First-principles data

1. ytterbium silver ruthenium silicide (Yb2Ag3RuSi4) (C222, #21): r²SCAN-L energy of formation -0.4 eV per atom
2. Mg2Pt4Ag2B (I4/mmm): SCAN (remark: doubtful: it includes the strain energy of another functional's geometry) energy of formation -0.6 eV per atom
3. Ge3P4 (P31c, #159): rev-vdW-DF2 (remark: doubtful: it includes the strain energy of another functional's geometry) energy of formation 0.2 eV per atom
4. chromium iron boride (CrFeB2) (Amm2, #38): MS-B86bl energy of formation -0.4 eV per atom
5. N5PSr9 (Cm, #8): GGA-PBEsol energy of formation -0.6 eV per atom
6. CdClI2 (C2, #5): r²SCAN (remark: doubtful: it relaxed to a cell whose proportions differ from the given one's by over 8%) energy of formation -0.8 eV per atom
7. In2GaAlSb4 (P3m1): r²SCAN+D4 (remark: doubtful: it includes the strain energy of another functional's geometry) energy of formation -0.2 eV per atom
8. 1T-manganese diselenide: rVV10 energy of formation -0.4 eV per atom [experiment: MnSe2 (Pa-3): formation enthalpy = -40 kcal/mol]
9. intermetallic VCu (P4/mmm, #123): MS2 (remark: doubtful: it relaxed to a cell whose proportions differ from the given one's by over 8%) energy of formation 0.1 eV per atom
10. ordered Cs0.5Rb0.5Se (Pmc21, #26): PET-OMAD-S+D3(BJ) (machine-learned potential) energy of formation -1.0 eV per atom
11. TaTiN2 (P31m): r²SCAN energy of formation -1.5 eV per atom
12. ordered Hg0.125Zn0.875S0.75Se0.25 (P3m1, #156): HSE (remark: doubtful: it includes the strain energy of another functional's geometry) energy of formation -0.8 eV per atom
13. ordered In0.5Al0.5Ge (P4/mmm, #123): r²SCAN energy of formation 0.3 eV per atom
14. Ag2BrH6IP2 (Pm, #6): r²SCAN energy of formation -0.2 eV per atom
15. ordered WOI0.5Br1.5 (P1, #1): HSE (remark: doubtful: it includes the strain energy of another functional's geometry) energy of formation -1.0 eV per atom
16. intermetallic TiIr (Cmcm, #63): r²SCAN energy of formation -1.0 eV per atom
17. Ti2NAs (P63/mmc): r²SCAN energy of formation -1.4 eV per atom
18. barium silver oxide (BaAgO2) (P4/mmm, #123): GGA-PBEsol energy of formation -1.5 eV per atom
19. intermetallic RhCu2In (I-4m2, #119): r²SCAN energy of formation -0.2 eV per atom
20. bismuth oxyselenide (I4/mmm, #139): r²SCAN energy of formation -1.1 eV per atom [experiment: formation enthalpy = -438 kJ/mol (give or take 0.035, at 298 K, from decomposition pressures)]
21. TaZrWMo (F-43m): GGA-PBEsol energy of formation 0.0 eV per atom
22. silver copper gallium oxide (AgCuGa2O4) (P-6m2, #187): RPA@r²SCAN energy of formation -1.5 eV per atom
23. ordered Ga0.5Al0.5Sb (Pmm2, #25): r²SCAN+D4 energy of formation -0.2 eV per atom
24. Rh2IrAl3 (P4/mmm): PET-OMAD-S (machine-learned potential) energy of formation -1.0 eV per atom
25. AlAs2B3P2 (P3m1, #156): DFT-LDA energy of formation -0.1 eV per atom
26. ordered Cd0.5Mg0.5Se0.25Te0.75 (Pmm2, #25): PET-OMat-S (machine-learned potential) energy of formation -0.7 eV per atom
27. Ba2Mg2OSb2 (P63/mmc, #194): GGA-PBEsol energy of formation -1.4 eV per atom
28. intermetallic CaLa (P-3m1, #164): PET-OMAD-S (machine-learned potential) energy of formation 0.0 eV per atom
29. Ba3OSe4Si (R3m, #160): DFT-LDA energy of formation -2.0 eV per atom
30. Ca3La3Al2GaSi3 (C2): PET-OMat-S (machine-learned potential) energy of formation -0.5 eV per atom
31. VRu3 (P63/mmc): optB88-vdW energy of formation -0.1 eV per atom
32. Ag2SiTe4Zn (I-4, #82): r²SCAN energy of formation -0.2 eV per atom